compound, space group, case, theory, remark, result, experiment
VCo4Ni3Si4, "Pm, No. 6", -, PET-OMat-S (machine-learned potential), -, Hill-averaged shear modulus G_H 65.61 GPa; Young's modulus (Voigt–Reuss–Hill average) 177.5 GPa, -
B2 MnNi, -, +2.4% biaxial strain in the (110) plane, PBE, not the ground state, "N(E) within ~0.4 eV of E_F 0.853 states/eV per atom; maximum local spin moment 3.379 Bohr magnetons; energy difference ΔE with respect to the unstrained lattice 10.09 meV/atom; average in-plane normal stress (+ tensile, − compressive) 5.528 GPa", -
Hf3CN2, "P2/m, No. 10", -, PBEsol, -, calculated E_g 0.0 eV, -
MnS, R-3m, +0.8% uniaxial strain along [0001], PBE, -, V/N 17 Å³ per atom, unstrained MnS (F-43m): volume 21.95 Å³/atom (diffraction)
zinc-blende aluminum arsenide, -, -, PBE, -, V/N 24 Å³ per atom, volume 22.67 Å³/atom (diffraction)
TaNbO5, "I4mm, No. 107", -, PBEsol, -, enthalpy of formation -2.7 eV per atom, -
Hg2AsBr, "P3m1, No. 156", on the lattice of Cd2AsBr, MACE-MPA-0 (machine-learned potential), -, lowest zone-center optical phonon frequency (negative if imaginary) 18.66 cm⁻¹, -
PdFe2, "C2/c, No. 15", -, PBEsol, -, avg. NN distance at the Fe site (12 neighbors) 2.615 angstrom, -
Ag2InGaTe4, "Fmm2, No. 42", -, PBE, -, crystal density 5.677 g/cc; mean nearest-neighbor separation 2.742 angstrom, -
TiNbI8, C2, -, LDA, -, calculated E_g 0.0 eV, -
Au2InScF6, "Fm-3m, No. 225", -, r2SCAN, -, calculated E_g 0.0 eV, -
Au4V2O7, "P-3m1, No. 164", -, WC, doubtful: it includes the strain energy of another functional's geometry, enthalpy of formation -0.8 eV per atom, -
zinc-blende InP, F-43m, -0.5% biaxial strain in the (001) plane, PBE, -, crystal density 4.599 g/cc; mean nearest-neighbor separation 2.576 angstrom; minimum first-shell distance around In 2.576 angstrom; longest In–X distance (X = first-shell neighbor) 2.576 angstrom; ε_zz (z normal to the (001) plane) 0.522 %, unstrained InP (F-43m): density 4.787 g/cm³ (300 K)
ZrSSe, "P3m1, No. 156", on the lattice of SnSSe, rev-vdW-DF2, -, elastic stiffness constant C33 34.98 GPa; elastic stiffness constant C44 11.43 GPa, -
ScFeGe, "P-62m, No. 189", spins ferromagnetic, PBE, -, V/N 16 Å³ per atom, -
PdCuPtSn, "F-43m, No. 216", -, PBE, -, V/N 16 Å³ per atom, -
ZrSi4C3Ge2, R3m, at 3 GPa, CHGNet 0.3.0 (machine-learned potential), doubtful: it relaxed to a cell whose proportions differ from the given one's by over 8%, V/N 14 Å³ per atom, -
InLiO, C2/m, -, PBE, -, avg. NN distance at the Li site (2 neighbors) 1.897 angstrom, -
Pb4SSeTe2, "Pmm2, No. 25", -0.8% biaxial strain in the (001) plane, optB86b-vdW, -, direction-averaged hole mass m_h (harmonic mean) 0.124 mₑ, -
magnesium tin nitride, "P3m1, No. 156", -, r2SCAN, -, enthalpy of formation -0.4 eV per atom, -
Tl2CdTiTe4, I-42m, -, PBE, -, direction-averaged hole mass m_h (harmonic mean) 0.597 mₑ, -
In3GaTeSe3, "P3m1, No. 156", +1% uniaxial strain along [0001], HSE06@PBE, -, calculated E_g 1.0 eV, -
Mg2Cd2HgS5, R3m, -1.5% uniaxial strain along [0001], PBEsol, -, V/N 24 Å³ per atom, -
PbSnO2, -, "nanosheet, +1.5% uniaxial strain along a shortest lattice vector, other dimensions held", PBEsol, -, mean nearest-neighbor separation 2.258 angstrom; thickness between the outermost atoms 2.362 angstrom; minimum first-shell distance around O 2.242 angstrom; longest O–X distance (X = first-shell neighbor) 2.304 angstrom, -